CsZnP in P-6m2
functional: DFT-HSE06
theoretical band gap: 1.45 eV

AgCuCdSiTe4 in I-4, +1.6% biaxial strain in the (001) plane, other dimensions held
functional: DFT-PBEsol
energy relative to the unstrained cell: 4.182 meV/atom
mean in-plane stress, positive in tension: 1.707 GPa

SiSeS in P4/mbm
functional: DFT-r2SCAN
formation energy: 0.32 eV per atom

Cd2LaInSi in I4mm
functional: DFT-r2SCAN
remark: doubtful
lattice constant c: 11.85 Å

Ir3Rh3Al2 in Pmmm
functional: DFT-r2SCAN
density: 14.06 g/cm³
mean distance to the nearest neighbour: 2.694 Å
lattice constant a: 3.810 Å
lattice constant b: 3.816 Å
lattice constant c: 7.632 Å
mean distance from the Ir site to its 12 nearest neighbours: 2.697 Å

CaInAlSe4 in I-4, +2% biaxial strain in the (100) plane
functional: DFT-HSE06
electron effective mass: 0.30 electron masses

BaZrO3 in R-3, on the lattice of SrZrO3
functional: DFT-PBEsol
remark: doubtful: two programs disagree under PBEsol
theoretical band gap: 4.21 eV
observed: unstrained BaZrO3 (perovskite, Pm-3m): band gap = 5.0 eV (powder, optical spectroscopy)

Ba3Mn2O5 in Immm
functional: DFT-r2SCAN
magnetic moment: 0.70 μB per atom

FeAgO4 in I-4, -0.8% biaxial strain in the (100) plane
functional: r²SCAN+rVV10
magnetic moment: 0.18 μB per atom

CrAuPd6 in P4/mmm
functional: AM05
remark: not the ground state
density of states within about 0.2 eV of the Fermi level: 1.450 states/eV per atom
spin polarisation near the Fermi level: 40.27 %
largest spin moment on one atom: 2.598 μB

FeCo2Ga in P4/mmm
functional: PBEsol+SOC
magnetic moment: 1.22 μB per atom
observed: FeCo2Ga (Fm-3m): saturation moment per atom = 1.3 μB (low temperature compared to Tc, SQUID magnetometry)

Ti3TaNb2GeSi2 in Imm2
functional: PET-OMAD-S (machine-learned potential)
bulk modulus: 164 GPa